Simulation summary

Calculations on body-centered cubic Ir with MEAM (force field) yield an average volume per atom of 14.9 Å^3/atom. In the lab, Ir (Fm-3m) shows a volume of 14.15 Å³/atom (diffraction).